YFeIn (C2/m, No. 12), at a pressure of 4 GPa; PBEsol; cell parameter a 12.72 Å; b 3.765 Å; unit-cell parameter c 5.018 Å; density ρ 7.370 g/cm^3; average nearest-neighbor distance 2.488 Å; minimum distance from In to its nearest neighbors 2.657 Å
rock-salt CdSe; WC; V/N 22.3 Å^3/atom [experiment: CdSe (P63mc): volume = 28.05 Å³/atom (diffraction)]
CuCrO2 (P6_3/mmc, No. 194), -1.5% (0001) biaxial strain; PBEsol+DMFT; largest lasting magnetic moment of any d shell in the paramagnetic regime 2.899 Bohr magnetons; maximum equal-time d-shell moment 3.046 Bohr magnetons
Nb4Co3Ni3Cu2 (Pm); r2SCAN+SOC; electronic DOS in a window of about ±0.4 eV centered on the Fermi energy 1.177 states/eV per atom
ZnGeIn2O5 (P3m1, No. 156); LDA (VWN); calculated smallest direct gap 0.913 eV
Zr2S (P6_3/mmc, No. 194), at a pressure of 2.5 GPa; PBEsol; electronic DOS in a window of about ±0.2 eV centered on the Fermi energy 0.435 states/eV per atom
MnMoIr6 (P-6m2, No. 187), parallel spin configuration; rev-vdW-DF2; V/N 14.2 Å^3/atom
YNiCu (Pmma); HSE06; electronic DOS in a window of about ±0.2 eV centered on the Fermi energy 0.452 states/eV per atom; Voigt–Reuss–Hill shear modulus 21.92 GPa; E_Hill 60.63 GPa; ν_VRH 0.383; longitudinal sound velocity v_l (polycrystalline) 4.205 km s⁻¹; transverse elastic wave velocity in the polycrystal 1.832 km s⁻¹
IrSi2 (Fm-3m, No. 225); vdW-DF2; K_0 135 GPa
C2H8ClNOGe (P-1), at 4.5 GPa; HSE06+D3; calculated VBM–CBM gap 5.44 eV
Pd4Si (P4/nmm, No. 129); GAM (remark: doubtful: it includes the strain energy of another functional's geometry); formation energy per atom -0.44 eV atom⁻¹
zircon-type LuVO4; HSE12s; calculated smallest direct gap 4.834 eV [experiment: band gap = 3.79 eV (normal-incidence reflectance maximum)]
Mn2Ga2Se5 (P-3m1, No. 164); r2SCAN+rVV10 (remark: not the ground state); V/N 23.0 Å^3/atom
W2IrCo2Si4 (P3m1); PBEsol; calculated VBM–CBM gap 0.00 eV
Zn2SiSe4 (Fd-3m); PET-OMat-S (machine-learned potential); Voigt–Reuss–Hill shear modulus 22.28 GPa; E_Hill 59.61 GPa; stiffness matrix element C11 74.79 GPa; stiffness matrix element C12 54.46 GPa; stiffness matrix element C44 37.39 GPa; ν_VRH 0.338
Ru, +1.5% strain applied along the [11-20] axis; EAM (force field); V/N 13.9 Å^3/atom [experiment: unstrained Ru (P63/mmc): volume = 13.55 Å³/atom (diffraction)]
CH4 (I-43m), at 1 GPa; HSE06+D3; calculated smallest direct gap 9.699 eV
Ti2CoAl3 (P6_3/mmc, No. 194); r2SCAN; formation energy per atom -0.48 eV atom⁻¹
Ru8Ga (I4/mmm, No. 139); PBEsol; lowest ω_opt(Γ) (< 0 if imaginary) 133.1 cm-1
Tl2PuCl6 (P-3m1); HSE06; hole eff. mass (directional harmonic avg.) 2.367 m_e; largest single-site spin moment (m_max) 3.981 Bohr magnetons
monoclinic ZrO2 (P2_1/c, No. 14); r2SCAN; cell parameter a 5.156 Å; b 5.229 Å; unit-cell parameter c 5.332 Å; density ρ 5.770 g/cm^3; average nearest-neighbor distance 2.089 Å; interaxial angle β in the conventional cell 99.38 degrees [experiment: a = 5.148, b = 5.203, c = 5.316 Å (on the paper's own axes), density = 5.68 g/cm³ (α, monoclinic, 293 K)]
C10H5ClF2As2OS (P-1, No. 2); LDA; hole eff. mass (directional harmonic avg.) 2.992 m_e
Ti2CrZn (P4/mmm, No. 123); r2SCAN; V/N 14.6 Å^3/atom
AgBC4N4 (P-43m, No. 215), at a pressure of 3 GPa; B1WC; calculated VBM–CBM gap 5.72 eV
FrCrTe2 (R-3m, No. 166), at the lattice parameters of FrCrSe2; r2SCAN; Voigt–Reuss–Hill shear modulus 34.30 GPa; E_Hill 90.49 GPa; stiffness matrix element C11 126.5 GPa; stiffness matrix element C12 49.10 GPa; stiffness matrix element C13 66.45 GPa; stiffness matrix element C33 137.3 GPa
ordered InSe0.5S0.5 (R3m, No. 160); PET-OMat-S+D3(BJ) (machine-learned potential); formation energy per atom -0.54 eV atom⁻¹
PtTiMoS6 (P3m1, No. 156); HSE06; calculated VBM–CBM gap 0.00 eV
CaSc2FeSe6 (R-3, No. 148); AM05+U+SOC; electronic DOS in a window of about ±0.2 eV centered on the Fermi energy 0.481 states/eV per atom; largest single-site spin moment (m_max) 3.916 Bohr magnetons; largest orbital moment magnitude on any atom 0.079 Bohr magnetons
Al2SnTe (I-42d, No. 122); LAK; calculated VBM–CBM gap 1.40 eV
PtSSe (P3m1, No. 156), -1% strain applied along the [11-20] axis; rev-vdW-DF2; V/N 19.3 Å^3/atom
Cs2PbHgCl6 (Fm-3m, No. 225), -3.6% [111] uniaxial strain, lateral dimensions fixed; HSE06; average nearest-neighbor distance 2.887 Å; minimum distance from Cl to its nearest neighbors 2.644 Å; distance from Cl to its farthest first-shell neighbor 2.804 Å
triclinic tetrathiafulvalene (C6H4S4), at a pressure of 4 GPa; HSE06+D3(BJ); calculated smallest direct gap 2.202 eV